GaBN2 (No. 26) | r²SCAN | mass density: 5.359 g cm⁻³ | ⟨dNN⟩: 1.673 angstrom | average distance from Ga to its 4 nearest neighbors: 1.919 angstrom | average distance from B to its 4 nearest neighbors: 1.624 angstrom
Co4AlSi3 (Im-3m) | HSE06 | volume per atom: 10.6 Å^3/atom
Sr2Pd (I4/mcm) | r²SCAN | ρ0λ along c: 26.35 10⁻¹⁶ Ω m²
Sn3Si7 (No. 119), uniaxial [110] strain of +3% | PBEsol | volume per atom: 24.0 Å^3/atom
MoZnAl2 (No. 139) | PBEsol | electronic DOS in a window of about ±0.2 eV centered on the Fermi energy: 0.095 states/eV per atom | polycrystalline shear modulus in the Voigt-Reuss-Hill approximation: 110.1 GPa | Hill Young's modulus EH: 266.3 GPa | second-order elastic constant C11: 262.1 GPa | second-order elastic constant C12: 143.0 GPa | second-order elastic constant C13: 59.14 GPa
Ga2GeSe (No. 122), at 4 gigapascals | PBEsol (remark: without LO-TO splitting) | top zone-centre optical mode: 309 1/cm
InAl6P6As (No. 160) | HSE06 | computed band gap: 1.81 eV
Pt3S4TeSe (Cm) | r²SCAN+D3(BJ) | highest Γ-point phonon frequency of the simulation cell: 339.5 1/cm | formation energy referenced to the C2/m phases of Pt3S4Te2 and Pt3S4Se2: 2.724 meV atom⁻¹
2H-AlP | HSE06 (remark: doubtful: it includes the strain energy of another functional's geometry) | ΔEf: -0.73 eV/atom; vs experiment: AlP (F-43m): formation enthalpy = -166.5 kJ/mol (single crystal, 298 K)
Cu2CdPbS2Se2 (No. 5), +3.6% shear, axes [010] and [100] | PBEsol | lowest optical phonon frequency at Γ (imaginary shown as negative): 52.31 1/cm
Ag2Hg2P2Se7S (No. 1) | rMS-RPBEl | electron effective mass m*: 0.19 mₑ
LiScAuAl (No. 216) | r²SCANh | computed lowest direct bandgap: 1.657 eV
Mg6NiPtPd4 (No. 139), uniaxial [001] strain of +0.8% | MACE-MPA-0 (machine-learned potential) (remark: doubtful: it relaxed to a cell whose proportions differ from the given one's by over 8%) | lowest optical phonon frequency at Γ (imaginary shown as negative): 73.54 1/cm
Zr4AlN3 (Pm-3m) | r²SCAN (remark: without LO-TO splitting) | top zone-centre optical mode: 541 1/cm
CaFeOS (No. 36) | PBEsol+DMFT | computed band gap: 2.35 eV; vs experiment: CaFeOS (polar hexagonal layered, CaZnOS type, P63mc): band gap = 1.43 eV (powder, diffuse reflectance UV-visible spectroscopy)
Mn4SSeTe2 (No. 160) | PBEsol | ΔEf: -0.05 eV/atom
B2AsSb (No. 160) | PBEsol on HSE06 bands + spin-orbit coupling | directionally averaged electron mobility at 300 K: 709.3 cm² V⁻¹ s⁻¹ | electron mobility in the ab plane at 300 K: 709.5 cm² V⁻¹ s⁻¹ | electron mobility parallel to c at 300 K: 709.0 cm² V⁻¹ s⁻¹ | mean electron mobility in the plane of strain at 300 K: 709.5 cm² V⁻¹ s⁻¹ | out-of-plane component of the electron mobility μn under in-plane strain (300 K): 709.0 cm² V⁻¹ s⁻¹ | mobility of holes parallel to the basal plane at T = 300 K: 4672 cm² V⁻¹ s⁻¹
WC-type MoP, uniaxial [1-100] strain of +1.6% | PBEsol | lowest optical phonon frequency at Γ (imaginary shown as negative): 404.8 1/cm
NiPd3In2 (P-3m1), on the lattice of NiCu3In2 | r²SCAN | ⟨dNN⟩: 2.602 angstrom | average Pd-site bond length (14 nearest neighbors): 2.834 angstrom
Hg6S2TeSe3 (No. 1) | r²SCAN+rVV10 | formation energy referenced to the Cmc21 phases of Hg3SSe2 and Hg3STe2: 3.119 meV atom⁻¹
NaMgAs (No. 187) | HSE06 | computed lowest direct bandgap: 1.148 eV
WMnMoAl (No. 216), same cell size and shape as WMnFeAl | SCAN | electronic DOS in a window of about ±0.2 eV centered on the Fermi energy: 0.522 states/eV per atom | ⟨vF⟩: 3.853 10⁵ m/s | spin polarization around the Fermi energy: -67.61 % | largest local spin magnetic moment μ_spin: 1.662 Bohr magnetons
Ba2Cu3P (No. 25) | LDA | electronic DOS in a window of about ±0.2 eV centered on the Fermi energy: 0.423 states/eV per atom
TaIrPtNi (No. 47) | r²SCAN | volume per atom: 14.3 Å^3/atom